Calculated properties

Compound  Space group  System  experiment  Theory  Remark  Result
MgScPdCu  F4̄3m, #216  -  -  PBEsol  without LO-TO splitting  top zone-centre optical mode 276 cm⁻¹
VPd3  Pm-3m  +1.5% uniaxial strain along [111]  -  r2SCAN  not the ground state; without LO-TO splitting  top zone-centre optical mode 216 cm⁻¹
ordered AgBr₀.₂I₀.₈  I4/mmm, #139  (110) in-plane biaxial strain of -1%  -  r2SCAN  -  computed smallest direct gap 2.576 eV
ScCd₃AlO₆  R3m, #160  at 16 GPa  -  HSE06  -  lattice parameter a 3.238 Å; unit-cell parameter c 44.02 Å; density 6.295 g/cc; average nearest-neighbor distance 1.997 Å; minimum first-shell distance around Al 1.808 Å; maximum first-shell bond length around aluminum 1.870 Å
LiCu2Si  Fm-3m  -  -  r2SCAN  without LO-TO splitting  top zone-centre optical mode 441 cm⁻¹
Lu₂Se₃ (lutetium(III) selenide)  R3̄c, #167  -  -  HSE12  -  volume per atom 27.4 Å³/atom
LaBiAl₂O₆  R3, #146  -  -  r2SCAN+D3(BJ)-ATM  -  E_form -2.98 eV/atom
ordered Ga₀.₅Al₀.₅As₀.₇₅Sb₀.₂₅  Cmm2, #35  +2% [010] uniaxial strain  -  HSE06  -  computed band-gap energy 1.04 eV
MgCdSTe  P3m1  +0.5% uniaxial strain along [0001]  -  PBEsol+D3(BJ)  without LO-TO splitting  top zone-centre optical mode 360 cm⁻¹
YInAl₂N₄  I4̄, #82  -  -  PBEsol  without LO-TO splitting  top zone-centre optical mode 673 cm⁻¹
In3GaTe2SeS  Cm  -  -  r2SCAN+D3(BJ)  -  computed band-gap energy 0.88 eV
Cs2PbCl6  P-3m1  -  Cs2PbCl6 (Fm-3m): volume 31.38 Å³/atom (diffraction)  HISS+SOC  -  volume per atom 33.0 Å³/atom
ZnCd₃Hg₂Se₄Te₂  Cm, #8  -  -  PBEsol  -  computed band-gap energy 0.00 eV
Br  Fmmm  at 2 GPa  -  SevenNet-0+D3(BJ) (machine-learned potential)  doubtful: it relaxed to a cell whose proportions differ from the given one's by over 8%  softest optical mode frequency at q = 0 (negative if unstable) -58.08 cm⁻¹
La₂CoNiO₆  R3̄, #148  -  -  v2-sregTM  -  total magnetic moment per atom 0.30 μB/atom
LiAgPb2I6  R3  at 8 GPa  -  r2SCAN  -  volume per atom 30.5 Å³/atom